First-principles data

Task: estimate the AMSET without the carriers' screening of phonons (r2SCAN's bands fitted to HSE06's, with spin-orbit coupling) result for Pd3SnO8 (space group P2).
Answer: relative contribution of polar optical phonons to electron scattering in the pure crystal at 900 K 84 %, AMSET peak σS² along the most favourable axis divided by σS² along the least favourable axis at equal n-type doping and 900 K 2.1, maximum n-type power factor along the best axis at 900 K (AMSET) 27.3 μW/(cm K²), electrical conductivity σ calculated with AMSET for 10¹⁹ cm⁻³ electron doping at 900 K 16 S/cm and μ<sub>e</sub> (n = 10¹⁹ cm⁻³, 900 K, AMSET) 10 cm²/Vs

Task: estimate the r2SCAN, for the best-conducting or the mean polarisation result for K<sub>2</sub>Li<sub>2</sub>Ba<sub>4</sub>Ag<sub>4</sub>Po<sub>3</sub>Te<sub>9</sub> (space group No. 25) (wavelength: 633, thickness: 10).
Answer: lowest plasmon energy (best-conducting or mean polarization) 2.09 eV

Q: What does DFT (r2SCAN) give for GaHf<sub>2</sub>SbO<sub>8</sub> (space group No. 71)?
A: The total magnetic moment per atom is 0.00 μB/atom.

Q: What does r2SCAN+rVV10 give for ordered GeSe<sub>0.875</sub>S<sub>0.125</sub> (space group No. 2)?
A: The V/N is 23.4 Å^3/atom.

Task: estimate the Boltzmann equation in the hybrid HSE06 result for luzonite-type In<sub>0.25</sub>Ga<sub>0.75</sub>N (temperature: 300).
Answer: average lattice thermal conductivity at room temperature from the Boltzmann transport equation (HSE06) 96.05 W/mK, HSE06 Boltzmann-transport lattice thermal conductivity κ<sub>l</sub> along the poorest-conducting direction at room temperature 96.05 W/mK, ratio of κ<sub>L</sub> along the most conductive direction to that along the least conductive at room temperature (Boltzmann transport, HSE06) 1.00, average fractional linewidth Γ/ω at room temperature from the HSE06 phonon BTE 0.20 % and relative weight of the Wigner coherence term in κ<sub>lat</sub> at room temperature (BTE with the HSE06 hybrid functional) 1.00 %
As measured, In0.25Ga0.75N (alloy, P63mc) has a thermal conductivity of 2.8 W/(m K) (film, 608 nm, 295 K, time-domain thermoreflectance).

Task: estimate the BSE on r2SCAN result for calcium bismuth tantalate (CaBi<sub>2</sub>Ta<sub>2</sub>O<sub>9</sub>) (space group No. 12).
Answer: linear dichroism in O K-edge XAS 1.25 Mb and BSE core-exciton binding energy of the first O K-edge peak -0.4 eV

Q: What does DFT (r2SCAN) give for Y4ON3 (space group Pm-3m)?
A: The photon-energy span of the optically clear window above the lowest-lying plasmon mode is 0.69 eV, the hyperbolic bandwidth is 0.00 eV, the metric chroma (C*) is 27, the CIE 1976 lightness (L*) is 31, the a* (CIE 1976 L*a*b*) is -2 and the CIE 1976 colour parameter b* is -27.

Task: estimate the hybrid DFT (HSE06) result for BaCu<sub>2</sub>SnTe<sub>2</sub>Se<sub>2</sub> (space group No. 152).
Answer: calculated bandgap 1.18 eV